Calculated properties

Calculations on diamond-cubic Ge (Fd-3m) (r2SCAN-optimized structure) with G0W0@r2SCAN yield a calculated smallest direct band-gap energy Eg,dir of 0.94 eV.
With HSE06+D3, we obtain for Mn3O4 (I41/amd) (remark: D3 may have made this false) a calculated smallest direct band-gap energy Eg,dir of 2.91 eV.
Calculations on rutile-type MgH2 (r2SCAN-optimized structure) with evGW0 yield a calculated smallest direct band-gap energy Eg,dir of 7.61 eV.
Calculations on chalcopyrite CdSiAs2 with B3LYP yield a calculated smallest direct band-gap energy Eg,dir of 1.27 eV. As measured, it has a band gap of 1.55 eV (chalcopyrite, 298 K, direct).
With r2SCAN0, we obtain for chalcopyrite InAgS2 (I-42d) a calculated smallest direct band-gap energy Eg,dir of 2.48 eV. As measured, it has a band gap of 1.87 eV (tetragonal chalcopyrite).
With HSEsol, we obtain for spinel CdFe2O4 (Fd-3m) a calculated smallest direct band-gap energy Eg,dir of 3.36 eV. Experiment gives CdFe2O4 (alloy, Fd-3m) a smallest direct gap of 2.1 eV (film, 130 nm, optical absorption).
With DFT-HSE06, we obtain for rhombohedral sodium indium selenide (NaInSe2) (R-3m) a calculated smallest direct band-gap energy Eg,dir of 2.13 eV.
With PBE0, we obtain for orthorhombic Sb2Se3 (structure relaxed with r2SCAN+rVV10) a calculated smallest direct band-gap energy Eg,dir of 1.98 eV. Measurements on Sb2Se3 (Pnma) find a smallest direct gap of 1.17 eV (orthorhombic, 298 K).
Calculations on α-NbBiO4 with HSE06, corrected for spin-orbit coupling yield a calculated smallest direct band-gap energy Eg,dir of 4.30 eV. As measured, NbBiO4 (P-1) has a band gap of 3.36 eV (powder, diffuse reflectance).
Calculations on crednerite MnCuO2 with r2SCANh yield a calculated smallest direct band-gap energy Eg,dir of 2.10 eV.
With PBE0, we obtain for rhombohedral Na3Li(SO4)2·6H2O (R3c) a calculated smallest direct band-gap energy Eg,dir of 7.78 eV.
Calculations on alpha-GeSe (Pnma) (on the r2SCAN+rVV10 structure) with LC-ωPBE yield a calculated smallest direct band-gap energy Eg,dir of 5.43 eV. When it is measured, the smallest direct gap is 1.15 eV (single crystal, room-temperature absorption).